DFT results

* stishovite (silica), point defect Na(Si), 12.5% Na substitution: r2SCAN50 (remark: doubtful: the cell isn't fully relaxed) calculated widest DOS gap near the Fermi level EF 4.944 eV, total spin magnetic moment of the cell 3 μ_B, largest atomic spin magnetic moment 0.478 μ_B; vs lab value: undoped SiO2 (P42/mnm): optical gap 8.75 eV (single crystal, 290 K, optical absorption threshold)
* Ca2Pt3Cu (R-3m), neutral Pt-on-Cu antisite, 24-atom cell: PBEsol density of states N(E) averaged over approximately EF ± 0.4 eV 0.542 states/eV per atom
* Ni4Au2Sn7, (001) thin film, ≈8-Å-thick layer with the outermost Sn substituted by Si, indices in the ordered crystal's lattice basis: HSE06 density of states N(E) averaged over approximately EF ± 0.2 eV 0.419 states/eV per atom
* WMoIrAg, (001) thin film, ≈10-Å-thick layer with the outermost Mo substituted by Nb, indices in the ordered crystal's lattice basis: r2SCAN work function φ 3.61 eV
* Ca2FeReO6 (P21/c, monoclinic), (010)-oriented surface, 5.5-Å-thick slab: HSE06 (remark: doubtful: differences from other cells or methods may come from unequal k-meshes, smearings or other settings) largest atomic spin magnetic moment 3.302 μ_B
* TaVMo6 (P4/mmm): r2SCAN+SOC density of states N(E) averaged over approximately EF ± 0.4 eV 0.496 states/eV per atom
* FePd3 (I4/mmm), (100) surface, 5.8 Å film: PBEsol net spin moment 1.08 μB per atom
* Y3Zr3TaN8 (R-3m), neutral Zr vacancy, 30-atom cell, from the pure elements: r2SCAN+rVV10 defect formation enthalpy ΔHf 7.01 eV
* Na2Mn3Cl8 (R-3m, rhombohedral), point defect O(Cl) (3-fold site), 1/16 substitution: DD-r2SCANH calculated widest DOS gap near the Fermi level EF 4.191 eV, calculated ε(lowest unoccupied) − ε(highest occupied) 0.000 eV, total spin magnetic moment of the cell 29 μ_B, largest atomic spin magnetic moment 4.604 μ_B
* Ba3Cu2Si4 (C2/m, monoclinic), (110)-oriented surface, 7.7-Å-thick slab: LDA density of states N(E) averaged over approximately EF ± 0.2 eV 0.676 states/eV per atom
* GaAl5PAs5 (Pmm2, orthorhombic), point defect V(As)^0 (site 3 of 5), 24-atom cell, chemical potentials of the pure elements: PBEsol defect formation enthalpy ΔHf 3.60 eV
* AgInTe2 (silver indium telluride) (I-42d, tetragonal), point defect Au(In), 1/8 substitution: PET-OMAD-S (machine-learned potential) substitution energy 1.42 eV
* SrSnS2F (P4/nmm, tetragonal), (100)-oriented surface, 3.9-Å-thick slab: HSE06 density of states N(E) averaged over approximately EF ± 0.2 eV 0.364 states/eV per atom
* Bi3SbS2Te4 (Pm, monoclinic), freestanding sheet, 2-layer slab: LDA (remark: doubtful) ionisation energy 4.98 eV
* Ag5Al2 (I4/mmm, tetragonal), (110)-oriented surface, 8.7-Å-thick slab: PBEsol (remark: doubtful) work function φ 4.41 eV
* Sr2PdGe2 (C2/m), neutral Ge vacancy (9-fold site), 30-atom cell: r2SCAN largest atomic shift in the host crystal 0.347 Å
* La6Co2Pd (P-31m, trigonal): PET-OMat-S (machine-learned potential) Hill shear modulus 8.33 GPa, Hill-averaged Young's modulus 22.18 GPa, elastic modulus C11 43.12 GPa, elastic modulus C12 19.53 GPa, elastic modulus C13 12.57 GPa, elastic modulus C33 28.11 GPa
* Mg2Pt9Ag (P4/mmm, tetragonal), point defect Cu(Mg), 1/4 substitution: PBEsol density of states N(E) averaged over approximately EF ± 0.4 eV 0.804 states/eV per atom
* SrAuP (P63/mmc, hexagonal), (11-20)-oriented surface, 6.5-Å-thick slab: LAK ionisation energy 4.03 eV
* MgAu5As (P4/mmm), neutral Mg vacancy, 28-atom cell, from the pure elements: PBEsol (remark: doubtful) defect formation enthalpy ΔHf 2.07 eV
* AuCu3-type UPb3, point defect Pb(U)^0, 32 atoms/cell: PBEsol (remark: not the ground state) density of states N(E) averaged over approximately EF ± 0.4 eV 1.863 states/eV per atom, electron spin polarization in an energy window around EF 61.96 %, total spin magnetic moment of the cell 17.87 μ_B, largest atomic spin magnetic moment 2.408 μ_B
* InGa3Se4 (P63mc, hexagonal), point defect Bi(Se) (site 4 of 4), 1/24 substitution: r2SCAN+D4 calculated widest DOS gap near the Fermi level EF 0.639 eV, calculated ε(lowest unoccupied) − ε(highest occupied) 0.000 eV
* Co2AlSi2 (P-3m1, trigonal), (10-10)-oriented surface, 6.7-Å-thick slab: LDA density of states N(E) averaged over approximately EF ± 0.2 eV 0.508 states/eV per atom
* ScIr2Co (C2/m, monoclinic): PBEsol mean atomic volume 13.9 Å3/atom
* A15 Ti3Au, point defect As(Au), 1/8 substitution: MACE-MPA-0 (machine-learned potential) substitution energy -0.89 eV
* MgLaPd2Zn (I-4m2, tetragonal), (100)-oriented surface, 6.0-Å-thick slab: PBEsol surface energy γ 1.19 J/m²
* Ba2NiCu (R3m, rhombohedral), point defect Cu(Ni)^0, 28-atom cell, chemical potentials of the pure elements: HSE06 (remark: doubtful: it includes the strain energy of another functional's geometry) defect formation enthalpy ΔHf -0.13 eV
* HgSe (mercury selenide) (Pmn21, orthorhombic), (110)-oriented surface, 7.8-Å-thick slab: HSE06 (remark: doubtful: it includes the strain energy of another functional's geometry) surface energy γ -0.05 J/m²
* KOsF6 (potassium hexafluoroosmate(V)) (R-3, rhombohedral), (11-20)-oriented surface, 11.3-Å-thick slab: HSE06 largest atomic spin magnetic moment 1.493 μ_B
* Ga2SeS, Sb substituting for Se in a sheet, 1 in 8: LDA electron affinity χ 5.47 eV
* Co4CuGa5 (P4/mmm, tetragonal), (110)-oriented surface, 8.0-Å-thick slab: r2SCAN net spin moment 0.32 μB per atom
* LiOsF6 (R-3, rhombohedral): SevenNet-0 (machine-learned potential) mean atomic volume 14.2 Å3/atom